| Formula | Space group | Functional | Volume [Å³ per atom] | measured |
|---|---|---|---|---|
| orthorhombic Pd2SbAs2P | #29 | r2SCAN meta-GGA | 19.2 | - |
| ZrTa2SnN | P4/nmm | r2SCAN meta-GGA | 16.7 | - |
| triclinic Ga8Ti7OsO28 | #1 | HSE06 hybrid DFT | 12.6 | - |
| tetragonal Na3NbSe4 | #114 | r2SCAN+rVV10 | 25.3 | - |
| orthorhombic ZnAl2GeN4 | #31 | HSE06 hybrid DFT | 10.9 | - |
| PdRuIr2Te8 | P-1 | r2SCAN+rVV10 | 24.0 | - |
| monoclinic LiAu3Ti2O6 | #12 | r2SCAN meta-GGA | 12.2 | - |
| monoclinic NaTi2Cl6 | #12 | r2SCAN+U | 24.0 | - |
| W3MoAs8Te8 | R3m | optB86b-vdW | 25.2 | - |
| monoclinic HfGeO4 | #5 | HSEsol | 10.1 | HfGeO4 (I41/a): volume 10.34 Å³/atom (diffraction) |
| Ti3Ta18Nb3Hg5Cd | Cmm2 | r2SCAN meta-GGA | 18.5 | - |
| cubic NaBaSnSbO6 | #216 | HSE06 hybrid DFT | 13.0 | - |
| orthorhombic Ag2CdGeS4 | #33 | r2SCAN meta-GGA | 23.1 | - |
| Ni2PtN | Cmcm | DFT (PBEsol) | 10.8 | - |
| monoclinic BeSe | #10 | r2SCANh | 16.4 | - |
| zinc-blende GeC | F-43m | r2SCAN meta-GGA | 11.9 | - |
| rhombohedral Hg3Sb2O2F12 | #166 | r2SCAN+rVV10 | 17.8 | - |
| Th(CO3)(OH)2 | P21 | r2SCAN+rVV10 | 9.5 | - |
| rhombohedral NaFe(CO3)(SeO3) | #146 | r2SCAN+U | 11.7 | - |
| monoclinic Pt8AlSnGe6 | #6 | OFR2 | 16.5 | - |
| monoclinic AuInO2 | #12 | r2SCAN meta-GGA | 14.8 | - |
| monoclinic BaCaSn2 | #11 | r2SCAN meta-GGA | 35.0 | - |
| tetragonal SrIr2SiAs | #123 | r2SCAN meta-GGA | 19.0 | - |
| K6Ba6In5AlP12 | P21212 | r2SCAN+rVV10 | 30.2 | - |